At the DFT-r2SCAN level, Sc₃NbPd₁₂ (Im3̄m, cubic) shows a modulus of elasticity in shear of 82 GPa and a Young's modulus E of 212 GPa.
According to HSEsol, BaCdGa4O8 (Imm2) has a mean atomic volume of 13.3 A^3/atom.
At the HSE06+D3 level, AuSeO₃ (P1̄, triclinic) shows a mean atomic volume of 15.5 A^3/atom.
According to DFT-r2SCAN, Sc₂WC₂(101̄) (C2/c, monoclinic) has a specific surface energy of 1.82 J m⁻².
According to DFT-r2SCAN, LaAu2Al3 (C2/m) has an intraband plasma energy at the r2SCAN level of 3.66 eV, a r2SCAN square-wire resistivity ρ (w = 8 nm, T = 300 K) of 25.0 uOhm cm, an electrical resistivity due to phonon scattering at 77 K, calculated with Ziman's formula and the r2SCAN functional of 5.09 uOhm cm, a Drude relaxation time at 300 K (r2SCAN) of 12.5 fs, a temperature coefficient of resistivity (TCR) due to electron-phonon scattering at 300 K, calculated with r2SCAN of 0.361 % per K and a ρ_max/ρ_min over crystal directions in r2SCAN of 3.77.
Experimentally, ZnCO3 (R-3c) has a highest zone-centre phonon of 1408 cm⁻¹ (powder, Raman). According to DFT-r2SCAN, smithsonite (ZnCO₃) (R3̄c, rhombohedral) (remark: without LO-TO splitting) has a highest Γ-point phonon frequency of 1417 cm^-1.
According to DFT-r2SCAN, Sr₂MgGe₂O₇ melilite(001) has a specific surface energy of 1.05 J m⁻².
According to r2SCAN's bands fitted to HSE06's (with spin-orbit coupling), AgZnGaS3 (I-42d) (temperature: 600, bands: hse06, carriers: electrons, doping: 19) has a HSE06 band gap of the underlying bands, including spin–orbit coupling of 2.37 eV.
At the DFT-r2SCAN level, KAsO3 (P212121) shows a bulk modulus B_0 of 23 GPa.
According to DFT-PBEsol, IrSb (P6₃/mmc, hexagonal) has a heat of formation of -0.17 eV atom⁻¹.
At the DFT-r2SCAN level, MnCo₅Ga₄ (R3̄m, rhombohedral) shows a modulus of elasticity in shear of 75 GPa and a Young's modulus E of 198 GPa.
According to Boltzmann equation in r2SCAN, MgZnO₂ (Pna2₁, orthorhombic) (temperature: 300) has a directionally averaged lattice contribution to the thermal conductivity at 300 K (DFT, r2SCAN) of 25.0 W/mK, a lattice thermal conductivity along the least conductive direction at 300 K (BTE, r2SCAN) of 23.67 W/mK, a ratio of maximum to minimum directional lattice thermal conductivity at 300 K from the Boltzmann transport equation with the r2SCAN functional of 1.14, a mean fractional phonon linewidth at T = 300 K from r²SCAN Boltzmann transport calculations of 0.87 % and an off-diagonal share of the lattice thermal conductivity at 300 K from r2SCAN Boltzmann transport of 1.01 %.
According to rev-vdW-DF2, KCuSe2 (Pmmm) has a magnetic moment of 0.00 Bohr magnetons per atom.
At the Meep, on r2SCAN with the gap of HSE06 level, Al₃BN₄ (Cm, monoclinic) shows a zone efficiency of a planar lens at 365 nm of 66.3 %.
According to DFT-r2SCAN, Zr₃Al₂O (P4/mbm, tetragonal) has a magnetic moment of 0.00 Bohr magnetons per atom.
At the r2SCAN+rVV10 level, perovskite BaZrS₃(101) (Pnma, orthorhombic) (remark: may be polar) shows a specific surface energy of 0.75 J m⁻².
According to derived from AMSET without the carriers' screening of phonons (r2SCAN's bands fitted to HSE06's, with spin-orbit coupling), and from the phonons' Boltzmann equation (r2SCAN+rVV10), BaCu₂SnSe₄ (Ama2, orthorhombic) has a peak n-type ZT at 900 K with the lattice thermal conductivity scaled from 300 K of 0.808.
According to DFT-r2SCAN, Sc₄CoGe₈ (Pmm2, orthorhombic) has a modulus of elasticity in shear of 56 GPa and a Young's modulus E of 138 GPa.
When Na2CoGeO4 (phase not stated) is measured, the ordered moment is 3 μB (for Co, 1.2 K). At the r2SCAN+U level, Na₂CoGeO₄ (Pc, monoclinic) (remark: the magnetic order is undecided) shows a maximum on-site magnetic moment of 2.50 μ_B, a magnetisation μ_0M of 0.33 T and an energy gain of the FM state over the most stable alternative spin configuration of 0.0 meV per magnetic atom.
At the r2SCAN+rVV10 level, Mg₇Ga (P4/mmm, tetragonal) shows an a-axis plasma frequency of 7.10 eV, a b-axis plasma energy ħω_p of 7.10 eV, a plasma frequency for light polarized along c of 6.87 eV and an ω_p (maximum over directions) of 7.10 eV.
According to r2SCANh, Cd3PI3 (Pm) has a calculated band gap E_g of 2.35 eV.
According to DFT-r2SCAN, CaHg(CO₃)₂ (R3̄, rhombohedral) has a magnetic moment of 0.00 Bohr magnetons per atom.
As measured, Nb2O5 (amorphous) has a thermal conductivity of 1 W/(m K) (film, 298 K, before heating, picosecond thermoreflectance). At the DFT-HSE06 level, Nb₂O₅ (C2, monoclinic) shows an aa component of the lattice thermal conductivity tensor at 300 K (phonon Boltzmann equation, DFT-HSE06) of 3.38 W/mK, a κ_L along b at 300 K (BTE, HSE06) of 4.22 W/mK, a lattice thermal conductivity along the c axis at 300 K (BTE, HSE06) of 1.81 W/mK, a phonon MFP at 50% of cumulative κ_L at 300 K from the HSE06 Boltzmann transport equation of 8.4 nm, an average isotopically pure lattice thermal conductivity at 300 K (BTE, HSE06) of 3.41 W/mK and a four-phonon scattering fraction for heat-carrying phonons at 300 K (BTE, HSE06) of 24.1 %.
At the DFT-HSE06 level, Cu2AlBSe4 (I-4) shows a calculated direct band gap of 2.64 eV and a calculated band gap including spin-orbit coupling of 2.59 eV.